{"formula": "Zr2Ni3P4", "sg": "P-4m2", "xc": "r²SCAN", "formation energy [eV/atom]": -0.94}
{"formula": "γ2-Mn5Al8", "sg": "R3m", "xc": "r²SCAN", "formation energy [eV/atom]": -0.18, "experiment": "formation enthalpy = -40.8 kcal/mol (298 K)"}
{"formula": "HgCd₂Te₂S", "sg": "Cmc2₁", "xc": "r2SCAN+rVV10", "formation energy [eV/atom]": -0.44}
{"formula": "RbLiP₂O₆", "sg": "Fdd2", "xc": "r²SCAN", "formation energy [eV/atom]": -2.46}
{"formula": "Gd₃MnO₇", "sg": "Cmcm", "xc": "r²SCAN", "formation energy [eV/atom]": -3.08}
{"formula": "TbVO₃", "sg": "Pnma", "xc": "r2SCAN+U", "formation energy [eV/atom]": -3.30}
{"formula": "α-sodium tetrathiophosphate", "xc": "r²SCAN", "formation energy [eV/atom]": -1.06}
{"formula": "Li2HgSnSe4", "sg": "I-42m", "xc": "r²SCAN", "formation energy [eV/atom]": -0.80}
{"formula": "Ta2VC2", "sg": "R-3m", "xc": "r²SCAN", "formation energy [eV/atom]": -0.62}
{"formula": "AgCdGaTe₃", "sg": "Cm", "xc": "r2SCAN+rVV10", "formation energy [eV/atom]": -0.35}
{"formula": "stannite-type Cu₂HgGeTe₄", "xc": "r2SCAN+rVV10", "formation energy [eV/atom]": -0.12}
{"formula": "InSbTe₃", "sg": "R3m", "xc": "r2SCAN+rVV10", "formation energy [eV/atom]": -0.26}
{"formula": "L21 ScAu₂Al", "xc": "DFT-LDA", "formation energy [eV/atom]": -0.77}
{"formula": "Mg₂SnN", "sg": "P6₃/mmc", "xc": "r²SCAN", "formation energy [eV/atom]": -0.57}
{"formula": "Y₅Ge₃", "sg": "P6₃/mcm", "xc": "r²SCAN", "formation energy [eV/atom]": -0.93, "experiment": "formation enthalpy = -719 kJ/mol (give or take 0.052, at 298 K)"}
{"formula": "La2Rh2Sn", "sg": "P4/mbm", "xc": "r²SCAN", "formation energy [eV/atom]": -0.84}
{"formula": "Cs₂Rb₅O₂Br₃", "sg": "I4/mmm", "xc": "r²SCAN", "formation energy [eV/atom]": -1.56}
{"formula": "NiAs-type PtSn", "sg": "P63/mmc", "xc": "r²SCAN", "formation energy [eV/atom]": -0.61, "experiment": "formation enthalpy = -117 kJ/mol (NiAs type, 298 K)"}
{"formula": "BaTeS₃", "sg": "Pnma", "xc": "r²SCAN", "formation energy [eV/atom]": -1.07}
{"formula": "La₂RuN₃", "sg": "Immm", "xc": "r²SCAN", "formation energy [eV/atom]": -1.11}
{"formula": "CaFe₅As₃", "sg": "P2₁/m", "xc": "r²SCAN", "formation energy [eV/atom]": -0.32}
{"formula": "SrPb₃S₄", "sg": "Pm3̄m", "xc": "r2SCAN+rVV10", "formation energy [eV/atom]": -1.14}
{"formula": "LiYO₂", "sg": "P4/nmm", "xc": "r²SCAN", "formation energy [eV/atom]": -3.02}
{"formula": "Hf₂NiP", "sg": "P2₁/m", "xc": "r²SCAN", "formation energy [eV/atom]": -1.04}
{"formula": "Ba₃BeO₄", "sg": "R3̄c", "xc": "r²SCAN", "formation energy [eV/atom]": -2.86}
{"formula": "BaPb₂Cl₆", "sg": "P3̄1m", "xc": "r²SCAN", "formation energy [eV/atom]": -1.85}
{"formula": "AlVO3", "sg": "R-3", "xc": "r2SCAN+U", "formation energy [eV/atom]": -2.93}
{"formula": "ScMn₆GaGe₅", "sg": "P6̄m2", "xc": "r²SCAN", "formation energy [eV/atom]": -0.28}
{"formula": "NaCo(SO₄)₂", "sg": "C2/m", "case": "spin-unpolarized", "xc": "r2SCAN+rVV10", "formation energy [eV/atom]": -1.57}
{"formula": "TiIn", "sg": "P4/mmm", "xc": "r²SCAN", "formation energy [eV/atom]": -0.26}
{"formula": "Zr₃Co₈Cu", "sg": "R3̄m", "xc": "r²SCAN", "formation energy [eV/atom]": -0.16}
{"formula": "CsCu3O2", "sg": "P-3m1", "xc": "r²SCAN", "formation energy [eV/atom]": -0.82}